Calculated properties

InGa₂Bi₃ [I4̄m2] / PET-OMat-S (machine-learned potential) / shear modulus (Hill average) 15.34 GPa / Young's modulus (Hill average) 39.91 GPa / elastic constant C11 57.41 GPa / elastic constant C12 16.21 GPa / elastic constant C13 26.92 GPa / elastic constant C33 45.80 GPa
scheelite-type PbWO4 [I41/a], Cl substituting for O, 1 in 16 / GGA-PBEsol (remark: doubtful) / largest spin moment on one atom 0.281 μB
Pd4Se [P-421c], (001) surface, 8.5 Å film / r²SCAN / work function 4.8 eV
Mg₃H₂Cl₄ [I4/mmm], neutral missing Mg atom (VMg) (6-fold site), 36-atom cell, from the pure elements / WC (remark: doubtful: it includes the strain energy of another functional's geometry) / formation energy 5.4 eV
cubic strontium fluoride / r²SCAN / volume 16 Å³ per atom [observed: volume 16.26 Å³/atom (diffraction)]
RuTe₂ (ruthenium ditelluride) [Pa3̄], (001) slab, 6.4 Å film / GGA-PBEsol / calculated smallest direct gap 0.319 eV
Cu2O [Pn-3m], (111) surface, 12.2 Å film / r²SCAN / ionization potential 4.8 eV [observed: ionisation energy 5.62 eV (cuprite, simple cubic, (111) face, 300 K, photoemission with 6 eV laser light)]
HfTiGe2Te8 [Cm] / optB88-vdW / calculated smallest direct gap 0.301 eV
ordered TaAs₀.₅P₀.₅(112̄0) surface [P6̄m2], 5.0 Å film / GGA-PBE / density of states within about 0.2 eV of the Fermi level 0.559 states/eV per atom
TaPbPCl [P3m1], sheet, 1 layer / SevenNet-l3i5 (machine-learned potential) (remark: doubtful: it includes the strain energy of another functional's geometry) / formation energy -0.6 eV per atom
CeLaH4 [R-3m], neutral Ce-on-La antisite, 24-atom cell, from the pure elements / GGA-PBEsol / formation energy 0.5 eV
Pd₂Pt₄Ge₃ [Amm2] / GGA-PBE / density of states within about 0.4 eV of the Fermi level 0.228 states/eV per atom